LDA gives CuAu-ordered Ga0.5Al0.5N (P-4m2) (+3% axial strain in the [001] direction) an E_strain of 5.319 meV per atom.
PBE predicts that 4H-SiC (biaxially strained by +1.6% in the (11-20) plane, cell otherwise fixed) has a calculated minimum vertical band gap of 3.223 eV. Measurements on unstrained SiC (cubic, F-43m) find a smallest direct gap of 6.0 eV (300 K).
PBE gives B2 CsCl (+0.75% equibiaxial strain in (110)) (remark: without LO-TO splitting) a maximum zone-center phonon frequency (no LO-TO splitting) of 77 cm^-1. Experimentally, CsCl (Pm-3m) has a highest zone-centre phonon of 101 cm⁻¹ (film, far-infrared transmission).
PBEsol gives ordered CdS0.5Te0.5 (P3m1) an atomic volume of 29.3 Å3/atom.
LDA predicts that LaTe3 (Cmcm) (+2% uniaxial strain along [010]) has an atomic volume of 31.7 Å3/atom.
PBE predicts that sodium gallium aluminum oxide (Na2GaAlO4) (P2/m) (external pressure of 7.5 GPa) has an average electron effective mass of 0.35 mₑ.
PET-OMat-S (machine-learned potential) predicts that Zr5CN4 (R-3m) (-0.8% biaxial strain in the (10-10) plane) has an atomic volume of 12.2 Å3/atom.
PBEsol gives AuCdSn2 (P-3m1) (-3% biaxial strain in the (10-10) plane) a calculated band-gap energy of 0.00 eV.
PET-OMat-S (machine-learned potential) predicts that ScGe3B3 (R3m) (remark: without LO-TO splitting) has a maximum zone-center phonon frequency (no LO-TO splitting) of 978 cm^-1.
PBE+D3(BJ) gives VMoSe2Te2 (P3m1) a magnetic moment per atom of 0.14 μ_B/atom.
r²SCAN predicts that MgSnGe2N4 (Cm) (external pressure of 5 GPa) has a longest center-to-vertex distance in the Mg coordination polyhedron of 2.113 angstrom and a volume strain εV of -4.131 %.
PET-OMat-S+D3(BJ) (machine-learned potential) predicts that WMoS2Te2 (P3m1) has an atomic volume of 20.7 Å3/atom.